DFT results

TiSnS3Se (P3m1, No. 156), (0001) biaxial strain, ε = +2.4% | HSE06 (remark: doubtful: the step to a band edge, which was taken from another method's bands, may not hold here) | calculated smallest direct gap: 1.020 eV
La2AlGaO6 (R-3, No. 148), under 20 GPa pressure | PBE | calculated smallest direct gap: 4.378 eV
ordered Zr0.5Ti0.5O2 (Cmmm, No. 65), (100) biaxial strain, ε = -2.4% | GW (G₀W₀@PBEsol) | calculated smallest direct gap: 3.912 eV; vs observed: unstrained Zr0.5Ti0.5O2 (alloy, Pbcn): band gap 3.65 eV (diffuse reflectance at room temperature)
GaAl2Sb3 (I-4m2, No. 119), uniaxially strained by +1% along [001] | LDA | calculated smallest direct gap: 0.586 eV